tetragonal lanthanum vanadate [I41/a, #88] (cell parameters taken from LaTaO4) was studied in DD-r2SCANH+SOC, where its calculated smallest valence-to-conduction band gap at the same k-point equals 5.539 eV. hexagonal Ca3As2P [P-62m, #189] (under uniaxial strain of +1.5% in the [0001] direction, other dimensions fixed) was studied in HSE06, where its calculated smallest valence-to-conduction band gap at the same k-point equals 1.662 eV, its strain energy per atom equals 1.868 meV/atom and its uniaxial normal stress (compression negative) equals 1.538 GPa. Within LAK, rhombohedral Pb4SnSe2Te3 [R3m, #160] is found to have a calculated smallest valence-to-conduction band gap at the same k-point of 0.737 eV. cubic LiNbOsGe [F-43m, #216] was studied in HSE03, where its calculated smallest valence-to-conduction band gap at the same k-point equals 1.955 eV and its harmonic mean of the directional hole effective masses equals 0.440 m₀. Within PBEsol0, orthorhombic lanthanum indate is found to have a calculated smallest valence-to-conduction band gap at the same k-point of 4.952 eV. trigonal MgCd5S3Se3 [P3m1, #156] was studied in GW (G₀W₀@r2SCAN), where its calculated smallest valence-to-conduction band gap at the same k-point equals 2.046 eV. Within HSE06, monoclinic Ba2SrCaSe4 [P2/m, #10] is found to have a calculated smallest valence-to-conduction band gap at the same k-point of 2.821 eV. SnGe2STe2 [P3m1] (at 1 GPa) was studied in r2SCAN-L, where its calculated smallest valence-to-conduction band gap at the same k-point equals 0.687 eV. Within optB88-vdW, rhombohedral ScCuO2 (biaxially strained by +1.5% in the (11-20) plane) is found to have a calculated smallest valence-to-conduction band gap at the same k-point of 2.405 eV. In experiments on unstrained ScCuO2 (3-layer polytype, R-3m), the optical gap is 3.88 eV (powder, UV-vis absorption spectra). cubic barium monoxide [F-43m, #216] was studied in HSE06, where its calculated smallest valence-to-conduction band gap at the same k-point equals 4.767 eV. Experimentally, BaO (NaCl type, Fm-3m) has a smallest direct gap of 3.98 eV (single crystal, 2 K, direct gap at X point). chalcopyrite lithium indium sulfide was studied in LDA, where its calculated smallest valence-to-conduction band gap at the same k-point equals 2.000 eV. Experimentally, LiInS2 (Pna21) has a band gap of 3.6 eV. Within PBEsol0, trigonal BaZrN2O8 [P-3m1, #164] is found to have a calculated smallest valence-to-conduction band gap at the same k-point of 5.545 eV. Within mBJ, trigonal ordered AlP0.25As0.75 [P3m1, #156] (cell parameters taken from Ga4PAs3) is found to have a calculated smallest valence-to-conduction band gap at the same k-point of 2.560 eV. rhombohedral CsScTe2 [R3m, #160] was studied in LDA, where its calculated smallest valence-to-conduction band gap at the same k-point equals 1.078 eV. Within GW (G₀W₀@HSE06), rhombohedral InGa2BP4 [R3m, #160] (+1% (0001) biaxial strain, out-of-plane dimension fixed) is found to have a calculated smallest valence-to-conduction band gap at the same k-point of 1.051 eV. Within HSE06, tetragonal Rb2YbCl4 [I4/mmm, #139] is found to have a calculated smallest valence-to-conduction band gap at the same k-point of 2.560 eV. Within rMGGAC, hexagonal ordered Si0.5Sn0.5 [P63mc, #186] (-1.5% (0001) biaxial strain, out-of-plane dimension fixed) (remark: doubtful: the run may have ended in a false, metastable or unconverged electronic or spin state) is found to have a calculated smallest valence-to-conduction band gap at the same k-point of 1.540 eV. orthorhombic Na2POF5 [Imm2, #44] was studied in r²SCAN, where its calculated smallest valence-to-conduction band gap at the same k-point equals 5.473 eV. spinel magnesium orthosilicate (uniaxially strained by -3% along [111]) was studied in r²SCAN, where its calculated smallest valence-to-conduction band gap at the same k-point equals 6.017 eV. As measured, unstrained Mg2SiO4 (forsterite, Pnma) has a band gap of 8.8 eV. Within r2SCAN+D3(BJ), monoclinic In2Te2BrI [Cm, #8] is found to have a calculated smallest valence-to-conduction band gap at the same k-point of 1.475 eV. rhombohedral LaFClI [R3m, #160] (biaxially strained by -1.5% in the (0001) plane) was studied in TPSSh, where its calculated smallest valence-to-conduction band gap at the same k-point equals 3.819 eV. tetragonal BAl4As4Sb [I-4m2, #119] (applied [100]–[001] shear of +4.5%) was studied in DD-PBE0, where its calculated smallest valence-to-conduction band gap at the same k-point equals 0.898 eV. Within r2SCANh, sphalerite-type cadmium telluride (applied [001]–[110] shear of +3.38%) is found to have a calculated smallest valence-to-conduction band gap at the same k-point of 1.547 eV. As measured, unstrained CdTe (F-43m) has a band gap of 1.5 eV (bulk). orthorhombic Ra3SrS4 [Cmmm, #65] was studied in TASK, where its calculated smallest valence-to-conduction band gap at the same k-point equals 3.874 eV.